| Formula | Symmetry | Case | experiment | Functional | Remark | Volume [Å³/atom] |
|---|---|---|---|---|---|---|
| Ir₂Pt₃ | R3̄m | - | - | PET-OMat-S (machine-learned potential) | - | 15.2 |
| AuAg₆ | R3̄m | 2.5 GPa | - | OFR2 | - | 16.6 |
| CoNi₅Al | I4mm | - | - | PBEsol | - | 10.8 |
| potassium cobalt fluoride | P4/mmm | +1.5% strain applied along the [001] axis | unstrained KCoF3 (Pm-3m): volume 13.49 Å³/atom (diffraction) | SevenNet-l3i5 (machine-learned potential) | - | 13.8 |
| Li₂MgCdSb₂ | P4̄m2 | - | - | MACE-MPA-0+D3(BJ) (machine-learned potential) | - | 23.3 |
| Cd2Zn3Ga3 | R32 | +3% biaxial strain in the (0001) plane | - | r²SCAN+D3(BJ) | - | 17.4 |
| CsSn₂Br₅ | I4/mcm | +3% strain applied along the [110] axis | unstrained CsSn2Br5 (I4/mcm): volume 34.36 Å³/atom (diffraction) | CHGNet 0.3.0 (machine-learned potential) | - | 38.8 |
| Pd₈Ag₃ | C2/m | - | - | EAM (force field) | - | 15.2 |
| NbSnPtTe6 | R3 | - | - | rVV10 | - | 30.5 |
| Sr₃NiN₂O | P4/mmm | +0.75% isotropic strain within the (001) plane | - | PBEsol | - | 17.7 |
| A15 Ta₃Sn | - | - | volume 18.36 Å³/atom (diffraction) | PET-OMat-S (machine-learned potential) | - | 18.8 |
| FeSi-type cobalt monosilicide | - | - | - | r²SCAN | - | 10.5 |
| Sn₂Si₅C | I4̄ | - | - | GFN1-xTB (tight binding) | - | 20.2 |
| GaIn₂AlN₄ | P4/mmm | - | - | SevenNet-l3i5 (machine-learned potential) | - | 11.4 |
| HfTiTl₄Al₆ | I4̄2m | - | - | r²SCAN | - | 20.7 |
| Hf₃Fe | Cmcm | +1% isotropic strain within the (001) plane | - | CHGNet 0.3.0 (machine-learned potential) | doubtful: it relaxed to a cell whose proportions differ from the given one's by over 8% | 19.3 |
| Cu₂ZnGeTe₃Se | P1 | P1-ordered, unlike-pair fraction 42% | - | SevenNet-l3i5 (machine-learned potential) | - | 26.5 |
| AuPd₂CuSn₂ | P3m1 | -0.5% strain applied along the [11̄00] axis | - | HSE06 | - | 17.0 |
| Ba₂SrIn₃Ge₃H₃ | R3 | - | - | r²SCAN | - | 23.3 |
| potassium pentaselenide | C2/m | - | - | WC | - | 28.4 |
| In2SeS | P-6m2 | +1% biaxial strain in the (0001) plane | - | SevenNet-l3i5+D3(BJ) (machine-learned potential) | - | 28.5 |
| KMgBiI₆ | P312 | 3 GPa | - | SevenNet-0 (machine-learned potential) | - | 38.5 |
| SnBiO₄ | I4̄m2 | - | - | PBEsol | - | 15.5 |
| Hf₃ZrO₈ | P1̄ | - | - | PBEsol | - | 9.7 |